- titanium nitride (TiN): rev-vdW-DF2 (remark: the same as without the splitting, since it is a metal in rev-vdW-DF2) highest zone-centre mode frequency (LO/TO splitting included) 526 cm^-1
- CsCl-type LuIr: r²SCAN+D3 cell length a 3.319 Å; vs experiment: a = 3.33 Å (CsCl type)
- β-brass (CuZn) (Pm-3m): rVV10 mean atomic volume 13.2 Å³/atom; vs experiment: volume = 12.77 Å³/atom (diffraction)
- C15 ZrMo2 (Fd-3m): revTPSS net spin moment 0.00 Bohr magnetons per atom
- Fe₂(SeO₃)₃ (P6₃/m): PBE+U site-resolved spin magnetic moment of Fe 3.85 μ_B
- potassium zinc tin selenide (K₂ZnSn₂Se₆) (P4/ncc): PBEsol mean atomic volume 29.4 Å³/atom; vs experiment: volume = 29.55 Å³/atom (293 K, diffraction)
- chromium nitride (Cr₂N) (P3̄1m): LDA enthalpy of formation -0.68 eV atom⁻¹; vs experiment: formation enthalpy = -26.5 kcal/mol (298 K)
- SnP₂S₆ (R3): BLYP (remark: it relaxed far from the starting structure) enthalpy of formation -0.23 eV atom⁻¹
- α-Fe₂O₃ (R3̄c): revTPSS K_0 187 GPa; vs experiment: bulk modulus = 206.6 GPa (corundum)
- lithium indium sulfide (LiInS₂) (Pna2₁): rev-vdW-DF2 cell length a 6.930 Å, b 8.063 Å, length of lattice vector c 6.535 Å; vs experiment: a = 6.874, b = 8.033, c = 6.462 Å (orthorhombic wurtzite-type (beta-NaFeO2 type), Pna21 setting, X-ray diffraction, on the paper's own axes)
- thorium oxide (ThO₂) (Fm3̄m): optB88-vdW cell length a 5.617 Å; vs experiment: a = 5.57 Å (fluorite type)
- beta-Cs₂SO₄: r2SCAN (remark: the highest of several in any direction) longitudinal optical phonon frequency at the Γ point 1138 cm^-1